{"compound": "Ge1 Mg1 Na2 Te4", "space_group": "I-42m", "method": "HISS", "calculated bandgap [eV]": 1.3}
{"compound": "As3 B2 Ga4 Sb3", "space_group": "P3m1", "method": "r²SCAN", "remark": "without LO-TO splitting", "highest optical phonon frequency at Γ [cm^-1]": 591}
{"compound": "Ag4 Pd5", "space_group": "I4/mmm", "method": "EAM (force field)", "bulk elastic modulus [GPa]": 146}
{"compound": "Ga4PAsSb2", "space_group": "Pmm2", "method": "AM05", "G_VRH [GPa]": 36.29, "Hill-averaged Young's modulus [GPa]": 90.19, "ν (Hill average)": 0.243, "empirical Vickers hardness estimate [GPa]": 5.479, "polycrystalline longitudinal elastic wave velocity vl [km/s]": 4.559, "aggregate shear-wave velocity VS [km/s]": 2.658}
{"compound": "Be1 Mg3 S1 Te3", "space_group": "R3m", "method": "GGA-PBEsol", "remark": "without LO-TO splitting", "highest optical phonon frequency at Γ [cm^-1]": 440}
{"compound": "Al1 O2 P1 S2", "space_group": "P1", "method": "GGA-PBEsol", "bulk elastic modulus [GPa]": 26}
{"compound": "CdZn4O5", "space_group": "C2/m", "method": "SCAN+rVV10", "remark": "doubtful: it includes the strain energy of another functional's geometry", "E_form [eV/atom]": -1.5}
{"compound": "Mg1 Ru1 Sc2", "space_group": "P4/mmm", "system": "under 1.5 GPa pressure", "method": "GGA-PBEsol", "frequency of the lowest Γ-point optical mode (negative values denote imaginary frequencies) [cm^-1]": 138.5}
{"compound": "Na2TlInCl4", "space_group": "P2/m", "system": "on the lattice of Na2TlInBr4", "method": "revM06", "calculated minimum vertical band gap [eV]": 5.443}
{"compound": "As1 N1 Y2", "space_group": "P4/mmm", "system": "under 2.5 GPa pressure", "method": "HSE12", "calculated bandgap [eV]": 0.0}
{"compound": "Ag1 Ba1 Ga1 Zn2", "space_group": "Imm2", "system": "under 1 GPa pressure", "method": "vdW-DF2", "density of electronic states g(E) within roughly 0.2 eV on either side of the Fermi level [states/eV per atom]": 0.566}
{"compound": "In3 Sc2 Sr1", "space_group": "P4/mmm", "method": "GGA-PBEsol", "remark": "without LO-TO splitting", "highest optical phonon frequency at Γ [cm^-1]": 190}
{"compound": "ZB indium phosphide", "observed": "volume 25.41 Å³/atom (diffraction)", "method": "LDA", "volume [Å³ per atom]": 25}
{"compound": "Li1 Na1 Se3 Zr1", "space_group": "C2/m", "system": "biaxially strained by -0.8% in the (001) plane", "method": "DD-RSH-CAM", "calculated bandgap [eV]": 2.1}
{"compound": "YSF", "space_group": "Pnma", "system": "-3% biaxial strain in the (001) plane", "method": "HSE", "calculated minimum vertical band gap [eV]": 4.487}
{"compound": "ScInN2", "space_group": "P-3m1", "method": "LDA", "calculated minimum vertical band gap [eV]": 1.030}
{"compound": "Al1 N1 Zr2", "space_group": "R-3m", "method": "GGA-PBEsol", "bulk elastic modulus [GPa]": 147}
{"compound": "N1 V1 W1", "space_group": "P3m1", "method": "SOGGA", "(ρλ)_ab [10⁻¹⁶ Ω m²]": 6.023, "ρ0 × λ (∥ c) [10⁻¹⁶ Ω m²]": 5.078}
{"compound": "N4 W1 Zn3", "space_group": "I-42m", "method": "GGA-PBEsol", "bulk elastic modulus [GPa]": 162}
{"compound": "As1 Mg4 N6 P1", "space_group": "Cm", "method": "GGA-PBEsol", "static dielectric constant κ": 9}
{"compound": "Au4 Hf1 Mn1", "space_group": "C2/m", "system": "shear strain of +4.5% between the [010] and [100] directions", "method": "GGA-PBEsol", "density of electronic states g(E) within roughly 0.2 eV on either side of the Fermi level [states/eV per atom]": 0.385, "degree of spin polarisation around EF [%]": 31.21, "maximum local spin moment [μB]": 3.997, "E_strained − E_unstrained [meV/atom]": 8.709, "shear component of the stress tensor [GPa]": 3.607}
{"compound": "In1 Na3 P2", "space_group": "Ibam", "system": "(001)-plane biaxial strain: -3%, cell clamped out of plane", "observed": "unstrained In1 Na3 P2 (P21/c): band gap 1.37 eV (powder, UV-Vis reflectance)", "method": "WC", "calculated bandgap [eV]": 1.0}
{"compound": "N6 Nb5 Ta1", "space_group": "P-62m", "method": "GGA-PBEsol", "E_form [eV/atom]": -1.3}
{"compound": "Au1 Ga1 La1 Mg1", "space_group": "F-43m", "method": "LDA", "E_form [eV/atom]": -0.6}